solid hydrogen peroxide (HO) (space group P4$_{1}$2$_{1}$2); HSE06+D3 (remark: without LO-TO splitting); highest optical phonon frequency at Γ 3424 cm-1
Au$_{2}$Ni$_{2}$SnSb (space group I4mm); SevenNet-l3i5 (machine-learned potential); K$_{0}$ 113 GPa
BaRhZn$_{2}$ (space group R3m), in the BaRhCu$_{2}$ lattice; SCAN; DOS within ~0.2 eV of E$_{F}$ 0.449 states/eV per atom; mean carrier speed at the Fermi energy 4.434 10⁵ m/s
rubidium dichloroiodide (space group R$\bar{3}$m); HSE06; softest optical mode frequency at q = 0 (negative if unstable) 27.46 cm-1
ScNbMn$_{2}$ (space group P4/mmm); PBEsol (remark: without LO-TO splitting); highest optical phonon frequency at Γ 257 cm-1
wurtzite zinc(II) selenide; r²SCAN; orientationally averaged electronic relative permittivity ε$_{r}$,∞ 6.307; n$_{∞}$ (orientational average) 2.511; vs expt.: ZnSe (F-43m): refractive index = 2.4 (infrared); ZnSe (zincblende, F-43m): electronic permittivity = 6.1
GaScIn2N4 (space group I4/mmm), at 8 GPa; r2SCAN+D3(BJ)-ATM+SOC; V/N 11.1 Å^3/atom
MnAu$_{5}$ (space group P$\bar{6}$2m); PBEsol+SOC; magnetic moment per atom 0.72 μ_B/atom
Mo$_{2}$CuRh (space group P4/mmm); PBEsol (remark: without LO-TO splitting); highest optical phonon frequency at Γ 236 cm-1
gamma-magnesium orthogermanate, +3% [001] uniaxial strain; HISS; calculated direct band gap 6.482 eV; strain energy 6.434 meV/atom; uniaxial normal stress (compression negative) 6.904 GPa; vs expt.: Mg2GeO4 (spinel, Fd-3m): optical gap = 5.1 eV (film, spectroscopic ellipsometry)
HgSnBi$_{2}$ (space group I$\bar{4}$2d); rSCAN (remark: doubtful: it includes the strain energy of another functional's geometry); enthalpy of formation 0.11 eV/atom
Hg$_{4}$S$_{3}$Se (space group I4/mmm); r²SCAN (remark: without LO-TO splitting); highest optical phonon frequency at Γ 238 cm-1
YTiRuAg (space group P4mm); HSE06; enthalpy of formation -0.40 eV/atom
delafossite AgInO2 (space group R-3m); PBEsol; V/N 14.6 Å^3/atom; vs expt.: volume = 14.63 Å³/atom (diffraction)
HfNbC2 (space group R3m); r²SCAN; V/N 12.1 Å^3/atom
SnSi$_{2}$ (space group Imma), external pressure of 2 GPa; GFN1-xTB (tight binding); V/N 24.1 Å^3/atom